PBE+D3 run on cubic ordered In0.75Ga0.25Sb in #215 finished: mean atomic volume = 34.3 A^3/atom
DFT-r2SCAN run on trigonal AlInBN3 in #156 finished: mean atomic volume = 10.5 A^3/atom
PET-MAD-S 1.6+D3(BJ) (machine-learned potential) run on monoclinic Rb2WO4 (rubidium tungsten oxide) in #12, +2.25% (001) biaxial strain finished: mean atomic volume = 20.6 A^3/atom; vs experimental value: unstrained Rb2WO4 (C2/m): volume = 20.38 Å³/atom (diffraction)
DFT-PBEsol run on monoclinic RuNiGe2 (ruthenium nickel germanide) in #4, -0.8% (010) biaxial strain finished: mean atomic volume = 13.1 A^3/atom
PET-OMat-S (machine-learned potential) run on ReMn2Sn in Fm-3m finished: mean atomic volume = 14.0 A^3/atom
DFT-PBE run on wurtzite CdSe in P63mc finished: mean atomic volume = 29.8 A^3/atom; vs experimental value: volume = 28.05 Å³/atom (diffraction)
GFN1-xTB (tight binding) run on CuAu-I Al0.5Ga0.5As, +0.5% uniaxial strain parallel to [100] finished: mean atomic volume = 22.9 A^3/atom
PET-OMat-S (machine-learned potential) run on YSc2InN4 in I-4m2, +0.8% uniaxial strain along [110] finished: mean atomic volume = 12.8 A^3/atom
PBE+U run on orthorhombic Sr2La2Cr4O11 (strontium lanthanum chromium oxide) in #65 finished: mean atomic volume = 12.8 A^3/atom
MACE-MPA-0 (machine-learned potential) run on monoclinic ordered NiGe0.25Si0.75 in #6, -2% (001) biaxial strain finished: mean atomic volume = 12.2 A^3/atom
PBE+U run on orthorhombic InMn3Al2O9 (indium manganese aluminum oxide) in #36 finished: mean atomic volume = 10.8 A^3/atom
MS2 run on CuPt-ordered In0.5Ga0.5Sb in #160 finished: mean atomic volume = 31.4 A^3/atom
SevenNet-0 (machine-learned potential) run on 4H-SiC, -2.4% (0001) biaxial strain finished: mean atomic volume = 10.1 A^3/atom; vs experimental value: unstrained SiC (24-layer polytype, R3m): volume = 10.37 Å³/atom (diffraction)
DFT-r2SCAN run on orthorhombic HfZrTi2O8 (hafnium zirconium titanium oxide) in #21, +1% (100) biaxial strain finished: mean atomic volume = 12.9 A^3/atom
DFT-r2SCAN run on orthorhombic KTaO3 (potassium tantalum oxide) in #62 finished: mean atomic volume = 15.2 A^3/atom; vs experimental value: KTaO3 (Pm-3m): volume = 12.69 Å³/atom (298 K, diffraction)
SevenNet-l3i5 (machine-learned potential) run on tetragonal ErNbO4 (erbium niobium oxide) in #119, +1% (001) biaxial strain finished: mean atomic volume = 15.1 A^3/atom
PET-OMAD-S (machine-learned potential) run on orthorhombic intermetallic AuAg2In2 in #41 finished: mean atomic volume = 20.6 A^3/atom
PET-OMat-S (machine-learned potential) run on monoclinic HfNbV2O8 (hafnium niobium vanadium oxide) in #12 finished: mean atomic volume = 11.6 A^3/atom
PBE+D3(BJ) run on PbCdSeTe in Amm2 finished: mean atomic volume = 29.1 A^3/atom
DFT-PBE run on cotunnite HfO2 in Pnma, -2% biaxial strain in the (010) plane finished: mean atomic volume = 9.8 A^3/atom; vs experimental value: unstrained HfO2 (P21/c): volume = 11.53 Å³/atom (diffraction)
GFN1-xTB (tight binding) run on hexagonal MoWS2Se2 in #187, -1% (0001) biaxial strain (remark: doubtful: it relaxed to a cell whose proportions differ from the given one's by over 8%) finished: mean atomic volume = 17.9 A^3/atom
DFT-PBE run on B1 CsCl finished: mean atomic volume = 44.6 A^3/atom; vs experimental value: volume = 43.24 Å³/atom (diffraction)
DFT (LDA) run on trigonal Cd2BaCSe in #156, +2% (0001) biaxial strain finished: mean atomic volume = 22.9 A^3/atom
DFT-PBEsol run on hexagonal AgBiO2 (silver bismuth oxide) in #194 finished: mean atomic volume = 18.1 A^3/atom